Simulation summary

Compound, Space group, Case, Functional, Remark, Result, experimental value
tetragonal AgZn2InSe4 (silver zinc indium selenide), I-4, -, r2SCAN, -, volume 25.2 Å^3/atom, -
triclinic C12H14BN, P1, -, G0W0@r²SCAN, -, offset of the lowest direct bandgap above the fundamental bandgap in one-shot GW before excitonic corrections 0.01 eV, -
orthorhombic NaLiTe (sodium lithium telluride), Pnma, -, r²SCAN+rVV10, -, calculated band gap Eg 3.11 eV, -
monoclinic ScZr3N3 (scandium zirconium nitride), Cm, -, PBEsol, -, modulus of elasticity in shear 124 GPa; Young modulus 308 GPa, -
CrSi2, I4/mmm, -, r2SCAN, -, modulus of elasticity in shear 191 GPa; Young modulus 442 GPa, "CrSi2 (P6222): shear modulus = 153.3 GPa (single crystal), Young's modulus = 354.6 GPa (single crystal)"
hexagonal Mg2Hf3Ge3 (magnesium hafnium germanide), P6_3/mcm, -, r2SCAN, -, density 8.95 g/cm^3; E_hull (compound itself excluded from the hull) 145 meV atom⁻¹; cohesive energy (E_coh) 4.73 eV/atom; DOS(EF) 0.55 per eV per atom, -
monoclinic ordered HgAs1.5P0.5, P2_1, -, r2SCAN, -, volume 26.4 Å^3/atom, -
trigonal Li3MgB6C6, P-31m, -, r2SCAN, -, formation enthalpy -0.27 eV/atom, -
Au10Ga2Al33N35, P3m1, -, r2SCAN, -, net magnetization 0.00 μB/atom, -
tetragonal NaZn2AlTe4 (sodium zinc aluminum telluride), I-42m, -, HSE06, -, calculated min. direct gap 2.17 eV, -
rhombohedral ordered RuTe1.75Se0.25, R3, -, HSE06, -, calculated min. direct gap 1.16 eV; density 8.95 g/cm^3; E_hull (compound itself excluded from the hull) 22 meV atom⁻¹, -
rhombohedral AsTe3, R-3m, -, r²SCAN+rVV10, -, CIELAB a* − b* -1.0, -
rhombohedral intermetallic Sc2HfIr4Al, R-3m, -, PBEsol, -, formation enthalpy -0.94 eV/atom, -
orthorhombic AlV3O6F2, Pmm2, temperature: 300, Boltzmann equation in the hybrid HSE06, without scattering by spins, "HSE06-BTE ⟨κl⟩ at 300 K 20.44 W/m·K; κL along the lowest-κL direction (HSE06, 300 K) 5.24 W/m·K; HSE06 anisotropy ratio (max/min) of the lattice thermal conductivity at 300 K 6.5", -
HfTi2Mo, F-43m, -, PBEsol, -, bulk elastic modulus 129 GPa, -
triclinic La3CI6, P-1, -, HSE06, -, calculated band gap Eg 1.11 eV, -
tetragonal Mg5Ag2Sb4 (magnesium silver antimonide), I-42m, -, r2SCAN, -, volume 26.8 Å^3/atom, -
monoclinic PbSb3OSe3SF, C2/m, -, HSE06+D3, -, net magnetization 0.00 μB/atom, -
monoclinic intermetallic Ni2RhIr2, C2/m, -, PBEsol, -, "direction-averaged CLTE (PBEsol, full QHA, T = 300 K) 8.2 10⁻⁶/K; proportion of the positive thermal expansion contribution cancelled by negative-Grüneisen phonons at 300 K in PBEsol 0.00 %", -
tetragonal NaAlTe2 (sodium aluminum telluride), I-42d, -, r²SCAN+rVV10, -, formation enthalpy -0.80 eV/atom, -
CClF3, R3m, (10-11) surface, r²SCAN+rVV10, -, surface energy σ 0.08 J m⁻², -
orthorhombic Ag2SiTe2Se, Cmc2_1, -, HSEsol, -, calculated band gap Eg 1.13 eV, -
trigonal intermetallic BaTlBi, P3m1, -, r²SCAN with spin-orbit coupling, -, energy gap at the r²SCAN level with spin–orbit interaction 0.19 eV, -
tetragonal HgAl2SiSb4, I-42m, -, HSE06, -, calculated band gap Eg 1.10 eV, -